First-principles data

We ran PET-OMat-S (machine-learned potential) on Ti4Ni3P8 (space group P-4m2) (-2.4% biaxial strain in the (001) plane) and found that its volume is 13 Å³ per atom.
We ran GGA-PBEsol on Hg2SeTe (space group R3m, no. 160) and found that its volume is 32 Å³ per atom.
We ran SevenNet-0 (machine-learned potential) on trigonal tellurium (remark: doubtful: it relaxed to a cell whose proportions differ from the given one's by over 8%) and found that its volume is 33 Å³ per atom. Measurements on Te (P3221) find a volume of 33.94 Å³/atom (diffraction).
When W4Se5Te3 (space group Cm, no. 8) is calculated with PBE+D3(BJ), the volume is 22 Å³ per atom.